Simulation summary

| Crystal | Symmetry | Theory | Remark | Result | experiment |
|---|---|---|---|---|---|
| Ti2CAs | R3m, No. 160 | r2SCAN | metallic, and in good metals electrons carry most of the heat | electronic thermal conductivity by Wiedemann Franz at 300 K 21 W/(m K); bulk over shear modulus 2.65; longitudinal sound speed 6.77 km/s; transverse sound speed 3.39 km/s; mean sound speed 3.80 km/s; Debye temperature 478 K; minimum lattice thermal conductivity 1.3 W/(m K) | - |
| Ti2SiC | P63/mmc | r2SCAN | metallic, and in good metals electrons carry most of the heat | electronic thermal conductivity by Wiedemann Franz at 300 K 42 W/(m K); bulk over shear modulus 1.37; longitudinal sound speed 8.88 km/s; transverse sound speed 5.40 km/s; mean sound speed 5.97 km/s; Debye temperature 759 K; minimum lattice thermal conductivity 2.0 W/(m K) | - |
| Hf2AlB6 | P6/mmm, No. 191 | r2SCAN | metallic, and in good metals electrons carry most of the heat | electronic thermal conductivity by Wiedemann Franz at 300 K 85 W/(m K); bulk over shear modulus 1.19; longitudinal sound speed 7.58 km/s; transverse sound speed 4.77 km/s; mean sound speed 5.25 km/s; Debye temperature 740 K; minimum lattice thermal conductivity 2.1 W/(m K) | - |
| CaGeN | P4/nmm, No. 129 | r2SCAN | metallic, and in good metals electrons carry most of the heat | electronic thermal conductivity by Wiedemann Franz at 300 K 34 W/(m K); bulk over shear modulus 1.57; longitudinal sound speed 6.10 km/s; transverse sound speed 3.58 km/s; mean sound speed 3.97 km/s; Debye temperature 470 K; minimum lattice thermal conductivity 1.2 W/(m K) | - |
| BaCaAgAu | Amm2, No. 38 | r2SCAN | metallic, and in good metals electrons carry most of the heat | electronic thermal conductivity by Wiedemann Franz at 300 K 27 W/(m K); bulk over shear modulus 2.32; longitudinal sound speed 2.86 km/s; transverse sound speed 1.50 km/s; mean sound speed 1.67 km/s; Debye temperature 159 K; minimum lattice thermal conductivity 0.33 W/(m K) | - |
| MgPd2Sb | Fm-3m | r2SCAN | metallic, and in good metals electrons carry most of the heat | electronic thermal conductivity by Wiedemann Franz at 300 K 25 W/(m K); bulk over shear modulus 3.87; longitudinal sound speed 4.28 km/s; transverse sound speed 1.87 km/s; mean sound speed 2.12 km/s; Debye temperature 245 K; minimum lattice thermal conductivity 0.67 W/(m K) | Debye temperature = 201 K (full Heusler (MnCu2Al type), ceramic, calorimetric, low-temperature heat capacity) |
| AgAu2Zn | P4/mmm | r2SCAN | metallic, and in good metals electrons carry most of the heat | electronic thermal conductivity by Wiedemann Franz at 300 K 140 W/(m K); bulk over shear modulus 5.59; longitudinal sound speed 3.35 km/s; transverse sound speed 1.27 km/s; mean sound speed 1.45 km/s; Debye temperature 169 K; minimum lattice thermal conductivity 0.51 W/(m K) | - |
| NdNiSn | Pnma, No. 62 | r2SCAN | metallic, and in good metals electrons carry most of the heat | electronic thermal conductivity by Wiedemann Franz at 300 K 9.4 W/(m K); bulk over shear modulus 2.42; longitudinal sound speed 4.00 km/s; transverse sound speed 2.06 km/s; mean sound speed 2.31 km/s; Debye temperature 247 K; minimum lattice thermal conductivity 0.58 W/(m K) | - |
| WMo3 | Cmmm | r2SCAN | metallic, and in good metals electrons carry most of the heat | electronic thermal conductivity by Wiedemann Franz at 300 K 130 W/(m K); bulk over shear modulus 2.09; longitudinal sound speed 6.11 km/s; transverse sound speed 3.30 km/s; mean sound speed 3.69 km/s; Debye temperature 438 K; minimum lattice thermal conductivity 1.1 W/(m K) | - |
| TiZnGaAl | Pmmm, No. 47 | r2SCAN | metallic, and in good metals electrons carry most of the heat | electronic thermal conductivity by Wiedemann Franz at 300 K 100 W/(m K); bulk over shear modulus 1.39; longitudinal sound speed 6.29 km/s; transverse sound speed 3.81 km/s; mean sound speed 4.21 km/s; Debye temperature 509 K; minimum lattice thermal conductivity 1.3 W/(m K) | - |
| KHg | P-1, No. 2 | r2SCAN | metallic, and in good metals electrons carry most of the heat | electronic thermal conductivity by Wiedemann Franz at 300 K 16 W/(m K); bulk over shear modulus 2.36; longitudinal sound speed 1.81 km/s; transverse sound speed 0.94 km/s; mean sound speed 1.05 km/s; Debye temperature 94 K; minimum lattice thermal conductivity 0.18 W/(m K) | - |
| orthorhombic osmium diboride | - | r2SCAN | metallic, and in good metals electrons carry most of the heat | electronic thermal conductivity by Wiedemann Franz at 300 K 28 W/(m K); bulk over shear modulus 1.80; longitudinal sound speed 6.64 km/s; transverse sound speed 3.75 km/s; mean sound speed 4.17 km/s; Debye temperature 593 K; minimum lattice thermal conductivity 1.8 W/(m K) | Debye temperature = 550 K (orthorhombic, ceramic, calorimetric, heat capacity) |
| TiMnAl2 | P4/mmm | r2SCAN | metallic, and in good metals electrons carry most of the heat | electronic thermal conductivity by Wiedemann Franz at 300 K (PBEsol) 37 W/(m K); bulk over shear modulus 1.40; longitudinal sound speed 6.69 km/s; transverse sound speed 4.04 km/s; mean sound speed 4.47 km/s; Debye temperature 540 K; minimum lattice thermal conductivity 1.4 W/(m K) | - |
| Ti2GaAl3 | Cmmm | r2SCAN | metallic, and in good metals electrons carry most of the heat | electronic thermal conductivity by Wiedemann Franz at 300 K 46 W/(m K); bulk over shear modulus 1.36; longitudinal sound speed 7.28 km/s; transverse sound speed 4.44 km/s; mean sound speed 4.90 km/s; Debye temperature 583 K; minimum lattice thermal conductivity 1.4 W/(m K) | - |
| PdAsS | P213, No. 198 | r2SCAN | metallic, and in good metals electrons carry most of the heat | electronic thermal conductivity by Wiedemann Franz at 300 K 14 W/(m K); bulk over shear modulus 2.67; longitudinal sound speed 4.99 km/s; transverse sound speed 2.50 km/s; mean sound speed 2.80 km/s; Debye temperature 319 K; minimum lattice thermal conductivity 0.81 W/(m K) | - |
| D023-ZrGa3 | I4/mmm, No. 139 | r2SCAN | metallic, and in good metals electrons carry most of the heat | electronic thermal conductivity by Wiedemann Franz at 300 K 58 W/(m K); bulk over shear modulus 1.41; longitudinal sound speed 5.35 km/s; transverse sound speed 3.23 km/s; mean sound speed 3.57 km/s; Debye temperature 413 K; minimum lattice thermal conductivity 0.99 W/(m K) | - |
| Li2PtSb | F-43m | r2SCAN | metallic, and in good metals electrons carry most of the heat | electronic thermal conductivity by Wiedemann Franz at 300 K 44 W/(m K); bulk over shear modulus 2.62; longitudinal sound speed 3.92 km/s; transverse sound speed 1.97 km/s; mean sound speed 2.21 km/s; Debye temperature 263 K; minimum lattice thermal conductivity 0.70 W/(m K) | - |
| Sr2Ag3 | Immm, No. 71 | r2SCAN | metallic, and in good metals electrons carry most of the heat | electronic thermal conductivity by Wiedemann Franz at 300 K (PBEsol) 43 W/(m K); bulk over shear modulus 3.12; longitudinal sound speed 3.11 km/s; transverse sound speed 1.48 km/s; mean sound speed 1.66 km/s; Debye temperature 164 K; minimum lattice thermal conductivity 0.37 W/(m K) | - |
| Ti2NbSi2 | P4/mbm, No. 127 | r2SCAN | metallic, and in good metals electrons carry most of the heat | electronic thermal conductivity by Wiedemann Franz at 300 K 38 W/(m K); bulk over shear modulus 1.52; longitudinal sound speed 7.69 km/s; transverse sound speed 4.55 km/s; mean sound speed 5.04 km/s; Debye temperature 604 K; minimum lattice thermal conductivity 1.5 W/(m K) | - |
| Sc2Mg2Au3Zn | P-4m2, No. 115 | r2SCAN | metallic, and in good metals electrons carry most of the heat | electronic thermal conductivity by Wiedemann Franz at 300 K 41 W/(m K); bulk over shear modulus 2.53; longitudinal sound speed 4.04 km/s; transverse sound speed 2.05 km/s; mean sound speed 2.30 km/s; Debye temperature 261 K; minimum lattice thermal conductivity 0.66 W/(m K) | - |
| RhIrZnGa | F-43m, No. 216 | r2SCAN | metallic, and in good metals electrons carry most of the heat | electronic thermal conductivity by Wiedemann Franz at 300 K 240 W/(m K); bulk over shear modulus 2.21; longitudinal sound speed 5.24 km/s; transverse sound speed 2.78 km/s; mean sound speed 3.11 km/s; Debye temperature 389 K; minimum lattice thermal conductivity 1.1 W/(m K) | - |
| ZnTi4N3 | P63/mmc, No. 194 | r2SCAN | metallic, and in good metals electrons carry most of the heat | electronic thermal conductivity by Wiedemann Franz at 300 K 11 W/(m K); bulk over shear modulus 1.61; longitudinal sound speed 8.15 km/s; transverse sound speed 4.75 km/s; mean sound speed 5.27 km/s; Debye temperature 701 K; minimum lattice thermal conductivity 2.0 W/(m K) | - |
| BaIr2B2 | I4/mmm, No. 139 | r2SCAN | metallic, and in good metals electrons carry most of the heat | electronic thermal conductivity by Wiedemann Franz at 300 K 26 W/(m K); bulk over shear modulus 1.64; longitudinal sound speed 4.43 km/s; transverse sound speed 2.57 km/s; mean sound speed 2.85 km/s; Debye temperature 325 K; minimum lattice thermal conductivity 0.78 W/(m K) | - |
| Sc4Ir2Au | R-3m | r2SCAN | metallic, and in good metals electrons carry most of the heat | electronic thermal conductivity by Wiedemann Franz at 300 K 40 W/(m K); bulk over shear modulus 2.61; longitudinal sound speed 4.52 km/s; transverse sound speed 2.28 km/s; mean sound speed 2.55 km/s; Debye temperature 284 K; minimum lattice thermal conductivity 0.70 W/(m K) | - |
| Sc3MgZn4 | I4/mmm, No. 139 | r2SCAN | metallic, and in good metals electrons carry most of the heat | electronic thermal conductivity by Wiedemann Franz at 300 K 29 W/(m K); bulk over shear modulus 1.53; longitudinal sound speed 5.44 km/s; transverse sound speed 3.22 km/s; mean sound speed 3.56 km/s; Debye temperature 405 K; minimum lattice thermal conductivity 0.96 W/(m K) | - |
| SrMgPd2Zn | I-4m2, No. 119 | r2SCAN | metallic, and in good metals electrons carry most of the heat | electronic thermal conductivity by Wiedemann Franz at 300 K 77 W/(m K); bulk over shear modulus 3.02; longitudinal sound speed 4.00 km/s; transverse sound speed 1.92 km/s; mean sound speed 2.15 km/s; Debye temperature 233 K; minimum lattice thermal conductivity 0.58 W/(m K) | - |
| Heusler Ni2TiGa | Fm-3m, No. 225 | r2SCAN | metallic, and in good metals electrons carry most of the heat | electronic thermal conductivity by Wiedemann Franz at 300 K 11 W/(m K); bulk over shear modulus 3.30; longitudinal sound speed 5.75 km/s; transverse sound speed 2.67 km/s; mean sound speed 3.01 km/s; Debye temperature 387 K; minimum lattice thermal conductivity 1.2 W/(m K) | - |
| YZn10Al2 | Fmmm, No. 69 | r2SCAN | metallic, and in good metals electrons carry most of the heat | electronic thermal conductivity by Wiedemann Franz at 300 K 41 W/(m K); bulk over shear modulus 1.59; longitudinal sound speed 5.06 km/s; transverse sound speed 2.96 km/s; mean sound speed 3.29 km/s; Debye temperature 392 K; minimum lattice thermal conductivity 0.98 W/(m K) | - |
| SrTiPt | P4/nmm, No. 129 | r2SCAN | metallic, and in good metals electrons carry most of the heat | electronic thermal conductivity by Wiedemann Franz at 300 K 22 W/(m K); bulk over shear modulus 2.11; longitudinal sound speed 3.43 km/s; transverse sound speed 1.85 km/s; mean sound speed 2.06 km/s; Debye temperature 210 K; minimum lattice thermal conductivity 0.46 W/(m K) | - |
| B2 PdCu | Pm-3m, No. 221 | r2SCAN | metallic, and in good metals electrons carry most of the heat | electronic thermal conductivity by Wiedemann Franz at 300 K 200 W/(m K); bulk over shear modulus 3.49; longitudinal sound speed 4.75 km/s; transverse sound speed 2.16 km/s; mean sound speed 2.44 km/s; Debye temperature 307 K; minimum lattice thermal conductivity 0.90 W/(m K) | - |
| CaMg2Au | Cmcm, No. 63 | r2SCAN | metallic, and in good metals electrons carry most of the heat | electronic thermal conductivity by Wiedemann Franz at 300 K 57 W/(m K); bulk over shear modulus 2.02; longitudinal sound speed 3.94 km/s; transverse sound speed 2.15 km/s; mean sound speed 2.40 km/s; Debye temperature 248 K; minimum lattice thermal conductivity 0.55 W/(m K) | - |
| BaMgIn3 | I-4m2, No. 119 | r2SCAN | metallic, and in good metals electrons carry most of the heat | electronic thermal conductivity by Wiedemann Franz at 300 K 25 W/(m K); bulk over shear modulus 1.43; longitudinal sound speed 3.67 km/s; transverse sound speed 2.21 km/s; mean sound speed 2.44 km/s; Debye temperature 235 K; minimum lattice thermal conductivity 0.47 W/(m K) | - |